Task: estimate the PBEsol result for SrMgAg2In2 (P-3m1) (remark: without LO-TO splitting).
Answer: top zone-centre optical mode 188 cm^-1

Task: estimate the HLE16 result for HgGa4As4S (R3m).
Answer: calculated min. direct gap 0.645 eV

Task: estimate the HISS result for Co2Ag2Ir3 (Cm) (+1.6% (001) biaxial strain, out-of-plane dimension fixed).
Answer: calculated electronic band gap 0.0 eV

Q: What does HSE06+D3(BJ) give for PbH3BrClF (Pnma)?
A: The electron effective mass m* is 1.46 m_e.

Task: estimate the PBEsol result for Rb2I3Br (C2/m).
Answer: electron effective mass m* 0.70 m_e

Q: What does HISS give for TaFe4Cd (F-43m)?
A: The near-Fermi-level density of states (DOS, window half-width ≈ 0.2 eV) is 0.403 states/eV per atom, the spin polarisation in the vicinity of the Fermi level is -25.99 % and the maximum atom-resolved spin moment is 3.116 Bohr magnetons.

Task: estimate the PBEsol result for MgZnSeTe (Pmm2).
Answer: electron effective mass m* 0.14 m_e

Task: estimate the PBEsol+SOC result for FeNi2Co9N3 (P-3m1).
Answer: near-Fermi-level density of states (DOS, window half-width ≈ 0.4 eV) 1.143 states/eV per atom, maximum atom-resolved spin moment 3.028 Bohr magnetons and maximum absolute site-resolved orbital moment m_orb 0.076 Bohr magnetons

Q: What does rSCAN give for alpha-dimagnesium tricarbide (ε_biax = +1% in the (001) plane) (remark: doubtful)?
A: The harmonic mean of the directional hole effective masses is 1.237 m_e.

Q: What does HSE06 give for Sn5SSe3Te (I4mm) (+1% uniaxial strain along [001])?
A: The calculated electronic band gap is 0.2 eV.

When Fe2B (CuAl2 type, I4/mcm) is measured, the saturation moment per atom is 1.27 μB.
Task: estimate the PBEsol result for Fe2B (I4/mcm) (spins 120° spiral).
Answer: magnetic moment per atom 0.0 μB/atom

Q: What does HSE06 give for In4Al2Sb3As3 (P-4m2) (+1.2% biaxial strain in the (001) plane)?
A: The photon energy at which the absorption coefficient reaches 10 μm⁻¹ is 1.891 eV, the 589 nm reflectivity is 36.81 %, the index of refraction at 589 nm is 3.927, the index of refraction at 193 nm is 1.013 and the imaginary part of the refractive index at 193 nm is 2.433.

Q: What does HSE06 give for Zn2AlNO2 (Cmc21)?
A: The calculated electronic band gap is 3.3 eV.

Q: What does EAM (force field) give for Pt7Pb (Fm-3m) (+1% biaxial strain in the (110) plane)?
A: The total energy per atom referenced to zero strain is 0.718 meV/atom and the mean biaxial stress (tension positive) is 0.739 GPa.

In the lab, Gd2CuO4 (I4/mmm) shows a = 3.892, c = 11.878 Å (diffraction).
Task: estimate the PBEsol result for gadolinium copper oxide (I4/mmm).
Answer: lattice constant a 3.858 Å, lattice constant c 11.78 Å, ρ 8.370 g/cm^3 and avg. NN distance r_NN 2.118 Å

Task: estimate the PBEsol result for MoCo5 (Cmmm).
Answer: volume per atom 11 Å³/atom